DFT results

Crystal	Symmetry	Case	lab value	Method	Result
PdPtTi₆	Pm-3	-	-	PBEsol	ΔEf -0.52 eV per atom
AlGaIn₅P₇	R3m	+1.2% biaxial strain parallel to (0001)	-	r2SCAN	strain perpendicular to the (0001) plane -0.658 %
AgCa₂Cl₆Li	R3	+2% biaxial strain parallel to (0001)	-	r2SCANh	theoretical minimum vertical band gap 5.071 eV
MgTe₂Zr	P6₃/mmc	-	-	r2SCANh	theoretical E_gap 0.70 eV
Ba₂S₂Te₂Zr	I4/mmm	-	-	HSE06	ΔEf -1.94 eV per atom
BaCaPb₄	Pnma	+3% biaxial strain parallel to (010)	-	PBEsol	atomic volume 33.6 Å³ per atom
AgF₆LiV	P312	lattice parameters set to NaLiVF₆ values	-	r2SCAN	mean nearest-neighbour distance 1.922 Å; mean distance d_avg of the 6 nearest atoms from the Ag site 2.276 Å
Ag₂MgS₃SeZr	Pm	-	-	LDA	electron band mass 0.49 m0
NaC₉H₇O₇	P-1	-	volume 10.08 Å³/atom (296 K, diffraction)	r2SCAN	atomic volume 10.0 Å³ per atom
CrSeS	P3m1	on the lattice of VSeS	-	HSE06	theoretical E_gap 0.00 eV
AsBrC	R3m	-	-	MACE-MPA-0+D3(BJ) (machine-learned potential)	ΔEf 1.00 eV per atom
AlAs₈Ga₄In₃	Pm	+2% biaxial strain parallel to (010)	-	PBEsol	strain energy 7.591 meV atom⁻¹; average of the two in-plane principal stresses (tension taken as positive) 2.481 GPa
Nb₂PdS₆	C2/m	+2.4% biaxial strain parallel to (010)	-	r2SCAN	DOS within ~0.2 eV of EF 0.153 states/eV per atom
C₆H₄F₈N₂O₆	P-1	under 2 GPa	-	HSE06+D3	theoretical E_gap 6.24 eV
Zn3Cd3SSe5	P3m1	-	-	PET-OMat-S (machine-learned potential)	bulk modulus B 49 GPa
GaIn₃SSe₃	Cm	-1% biaxial strain parallel to (100)	-	r2SCAN+D3(BJ)	harmonic mean of the directional hole effective masses 0.304 m0; strain energy 1.777 meV atom⁻¹; average of the two in-plane principal stresses (tension taken as positive) -0.996 GPa